{"formula": "cubic VRuSi", "sg": "F-43m", "case": "constrained to the VNiSi lattice", "xc": "PBEsol", "⟨dNN⟩ [angstrom]": 2.352, "average distance from the Ru site to its 8 nearest neighbors [angstrom]": 2.352}
{"formula": "orthorhombic GeSnO3", "sg": "Amm2", "xc": "r2SCAN", "calculated energy gap [eV]": 1.54}
{"formula": "MnFe2Ga", "sg": "I4/mmm", "xc": "MACE-MPA-0 (machine-learned potential)", "atomic volume [Å³ per atom]": 11.9}
{"formula": "h-BN", "sg": "P63/mmc", "case": "-2.4% uniaxial strain along [0001]", "measured": "unstrained BN (hexagonal, AA' stacking, P63/mmc): highest zone-centre phonon = 1366 cm⁻¹ (Raman spectroscopy)", "xc": "rev-vdW-DF2", "remark": "without LO-TO splitting", "highest phonon wavenumber at q = 0 (without LO–TO splitting) [cm⁻¹]": 1347}
{"formula": "PdB", "sg": "Pnma", "case": "on the lattice of CoB", "xc": "PBE", "calculated energy gap [eV]": 0.00}
{"formula": "rhombohedral InGaSSe", "sg": "R3m", "xc": "MACE-MPA-0+D3(BJ) (machine-learned potential)", "formation energy per atom [eV/atom]": -0.57}
{"formula": "monoclinic CdMnSSe", "sg": "Cm", "case": "(001) in-plane biaxial strain of -1%", "xc": "PBEsol", "atomic volume [Å³ per atom]": 24.3}
{"formula": "trigonal HfSSe", "sg": "P3m1", "case": "(0001) in-plane biaxial strain of +1%", "xc": "PBE0@PBE", "calculated energy gap [eV]": 2.18}
{"formula": "trigonal HfZrCrN3", "sg": "P3m1", "case": "constrained to the HfZrTiN3 lattice", "xc": "PBE", "calculated energy gap [eV]": 0.00}
{"formula": "CdBrI", "case": "2D sheet, +1.6% in-plane biaxial strain", "xc": "WC", "remark": "without LO-TO splitting", "highest phonon wavenumber at q = 0 (without LO–TO splitting) [cm⁻¹]": 166}
{"formula": "FeCo2Ni", "sg": "Cmmm", "case": "-1.5% biaxial strain in the (001) plane", "xc": "MACE-MPA-0 (machine-learned potential)", "atomic volume [Å³ per atom]": 11.0}
{"formula": "monoclinic MnZnTe2", "sg": "Cm", "xc": "mBJ", "net magnetic moment μ [μ_B/atom]": 0.00}
{"formula": "cubic lead titanate", "sg": "Pm-3m", "measured": "PbTiO3 (phase not stated): Poisson's ratio = 0.2 (approximate, ceramic with PbTiO3 main phase); PbTiO3 (P4mm): Debye temperature = 337 K (polycrystal, calorimetric, specific heat)", "xc": "PBE", "isotropic Poisson ratio (VRH)": 0.276, "longitudinal wave speed cL in a polycrystal [km/s]": 6.059, "polycrystalline shear wave velocity [km/s]": 3.372, "Debye temperature from elastic constants [K]": 482.3}
{"formula": "YScTa2Ga4As4", "sg": "C222", "case": "+1% uniaxial strain along [100]", "xc": "MACE-MPA-0 (machine-learned potential)", "strain energy [meV/atom]": 0.770, "σ (uniaxial, tension positive) [GPa]": 1.365}
{"formula": "rhombohedral Zr2Si3C5", "sg": "R3m", "xc": "PET-MAD-S 1.6 (machine-learned potential)", "atomic volume [Å³ per atom]": 12.8}
{"formula": "orthorhombic BaSrZr2O6", "sg": "Imm2", "case": "+1.2% uniaxial strain parallel to [001]", "xc": "PBE", "atomic volume [Å³ per atom]": 14.7}
{"formula": "monoclinic YScN2", "sg": "C2/m", "case": "(001) in-plane biaxial strain of +1%", "xc": "PBEsol", "unit-cell parameter a [angstrom]": 11.06, "lattice constant b [angstrom]": 3.338, "lattice parameter c [angstrom]": 5.715, "volumetric mass density [g cm⁻³]": 5.178, "⟨dNN⟩ [angstrom]": 2.283, "smallest first-neighbour distance of nitrogen [angstrom]": 2.242}
{"formula": "PdCoGe", "sg": "P63/mmc", "xc": "PBEsol", "remark": "not the ground state; doubtful", "spin polarization near EF [%]": -35.92, "highest spin moment of any atom [μ_B]": 1.027}
{"formula": "tetragonal In3SbP2", "sg": "I-4m2", "case": "(110) in-plane biaxial strain of -1%", "xc": "r2SCAN", "strain energy [meV/atom]": 1.495, "average in-plane normal stress (+ tensile, − compressive) [GPa]": -0.843}
{"formula": "tetragonal GeScInSe4", "sg": "I-4m2", "case": "(001) in-plane biaxial strain of +3%", "xc": "revPBE", "electronic DOS in a window of about ±0.2 eV centered on the Fermi energy [states/eV per atom]": 0.283, "strain energy [meV/atom]": 16.60, "average in-plane normal stress (+ tensile, − compressive) [GPa]": 2.776}
{"formula": "Lu2Si2O7", "sg": "C2/m", "measured": "Young's modulus = 198 GPa (beta (type C), ceramic, 300 K, nanoindentation)", "xc": "SevenNet-l3i5 (machine-learned potential)", "G_Hill [GPa]": 66.58, "E_Hill [GPa]": 174.3, "isotropic Poisson ratio (VRH)": 0.309, "longitudinal wave speed cL in a polycrystal [km/s]": 6.251, "polycrystalline shear wave velocity [km/s]": 3.288, "Debye temperature from elastic constants [K]": 469.2}
{"formula": "orthorhombic Cs2Au2Br5Cl", "sg": "Fmm2", "case": "(001) in-plane biaxial strain of +1.5%", "xc": "PBE+D3(BJ)", "calculated min. direct gap [eV]": 0.845}
{"formula": "Ba2SmCu3O7", "sg": "Pmmm", "xc": "HSE06", "net magnetic moment μ [μ_B/atom]": 0.38}
{"formula": "rhombohedral LiAgCl2", "sg": "R-3m", "case": "-2% uniaxial strain parallel to [0001]", "xc": "PBE", "hole effective mass (harmonic mean over directions) [m_0]": 1.083, "strain energy [meV/atom]": 0.981, "σ (uniaxial, tension positive) [GPa]": -0.667}